Li2Ba5W3O15 in P63mc
functional: r2SCAN
formation enthalpy: -2.86 eV atom⁻¹

Ti3SnC in P4/mbm, without spin polarization
functional: r2SCAN
formation enthalpy: -0.65 eV atom⁻¹

Sr2YFe3O8 in P4/mmm
functional: r2SCAN
formation enthalpy: -2.55 eV atom⁻¹

Li4WO5 in I4
functional: r2SCAN
formation enthalpy: -2.36 eV atom⁻¹

Hf12Sn3IrO32 in C2
functional: r2SCAN
formation enthalpy: -3.20 eV atom⁻¹

Zr5Sn3 in P63/mcm
functional: r2SCAN+rVV10
formation enthalpy: -0.67 eV atom⁻¹
expt.: formation enthalpy -569.6 kJ/mol (direct synthesis calorimetry)

InSiS3 in R-3
functional: HSE06
formation enthalpy: -0.67 eV atom⁻¹

Tb3Dy2S6 in C2/m
functional: r2SCAN
formation enthalpy: -2.38 eV atom⁻¹

CdIn2F4 in I4/mmm
functional: r2SCAN+rVV10
formation enthalpy: -2.17 eV atom⁻¹

LaYSiO4(CN2) in P21/c
functional: r2SCAN
formation enthalpy: -2.58 eV atom⁻¹

CaGaGe in P63/mmc
functional: r2SCAN+rVV10
formation enthalpy: -0.63 eV atom⁻¹

melilite-type Ba2MgSi2O7
functional: HSE06
formation enthalpy: -3.08 eV atom⁻¹

La5Ru19Sb12 in P-62m
functional: r2SCAN
formation enthalpy: -0.33 eV atom⁻¹

FeGaGe in Fmmm
functional: r2SCAN
formation enthalpy: 0.03 eV atom⁻¹

HT-TiPtGe, without spin polarization
functional: r2SCAN
formation enthalpy: -0.84 eV atom⁻¹

La4Au2O in Cmce
functional: r2SCAN+rVV10
formation enthalpy: -1.36 eV atom⁻¹

bixbyite Sc2O3, without spin polarization
functional: r2SCAN
formation enthalpy: -3.86 eV atom⁻¹
expt.: Sc2O3 (Ia-3): formation enthalpy -1908 kJ/mol

RbAg5Se3 in P4/nbm
functional: r2SCANh
formation enthalpy: -0.43 eV atom⁻¹

Sc4GaS3 in I4/mmm
functional: r2SCAN+rVV10
formation enthalpy: -1.78 eV atom⁻¹

Sr7GeTa32O88 in P312
functional: r2SCAN
formation enthalpy: -3.17 eV atom⁻¹

Gd2Hg in P63/mmc
functional: r2SCAN+rVV10
formation enthalpy: -0.37 eV atom⁻¹

CuV2O6 in P-1
functional: r2SCANh
formation enthalpy: -2.15 eV atom⁻¹

ordered Sr0.8Ca0.2O in I4/m
functional: HSE06
formation enthalpy: -2.79 eV atom⁻¹

Rb2SeS in Cmcm
functional: r2SCAN+rVV10
formation enthalpy: -1.08 eV atom⁻¹